DFT results

Crystal; Symmetry; Case; Method; Remark; Result; measured
TaMoS3Se; P3m1; -; PBE+D3(BJ); -; density of states within about 0.4 eV of the Fermi energy 0.344 states/eV per atom; -
(11-20) ScZnAlO4 surface; R3m; 4.9 Å film; HSEsol; -; calculated minimum direct energy gap 4.074 eV; -
ordered Ge1.5Si1.5N4; R-3m; -; HSE06@PBE; -; "calculated width of the largest electronic gap close to EF 2.807 eV; calculated electronic gap between occupied and empty levels 2.807 eV"; -
(100) tetragonal MoO2 surface; -; 11.7 Å film; PBE; -; surface formation energy 1.17 J/m^2; -
2H-GaS; -; two-dimensional crystal, 3 layers; PBE+rVV10L; -; calculated bandgap energy 1.85 eV; GaS (hexagonal layered, P63/mmc): optical gap 3.02 eV (few layers, film, 2 layers, UV-visible absorption spectroscopy)
W2MoSi6; C222; neutral Si-on-Mo antisite, 36-atom cell, from the pure elements; PBE; -; E_f 4.66 eV; -
beta-Sn; I41/amd; (110) surface, 8.2 Å film; PBEsol; doubtful: the k-mesh, or the interpolation on it, may be too coarse; density of states within about 0.2 eV of the Fermi energy 0.642 states/eV per atom; -
Ca3GeO; Imma; phosphorus dopant on a germanium site (PGe), 1 in 6; PBEsol; -; "lattice parameter along the a axis 6.583 Å; unit cell dimension b 9.334 Å; lattice parameter c 6.612 Å; ⟨dNN⟩ (dopant site, 12-fold coordination) 3.314 Å; volumetric strain based on volume per atom -0.878 %"; -
Sr2ZrRuO6; C2/m; -; r²SCAN; -; largest single-site spin moment (m_max) 1.518 μ_B; -
BeSiAs2; R3m; -; PBEsol; -; average volume per atom 18.9 Å^3/atom; -
hcp Au; P63/mmc; neutral C interstitial, 36-atom cell; PBEsol; doubtful; density of states within about 0.4 eV of the Fermi energy 0.248 states/eV per atom; -
YInSc2N4; Pmm2; -; r²SCAN; doubtful: it includes the strain energy of another functional's geometry; YScN2–InScN2 mixing energy (Pmmn endmembers as reference) 7.835 meV atom⁻¹; -
B2 CoFe; Pm-3m; (110) surface, 16.1 Å film; optB88-vdW; -; electron work function 5.06 eV; -
(11-20) ordered AlP0.5As0.5 surface; P3m1; 9.9 Å film; PET-OMat-S (machine-learned potential); -; surface formation energy 0.69 J/m^2; -
ordered In0.5Al0.5P0.75As0.25; Amm2; -; HSEsol; -; calculated bandgap energy 1.96 eV; -
ordered Bi4Te2.5Se0.5; P2/m; -; PET-OMAD-S+D3(BJ) (machine-learned potential); doubtful; Bi4Te3–Bi4Se3 mixing energy (R-3m endmembers as reference) -2.262 meV atom⁻¹; -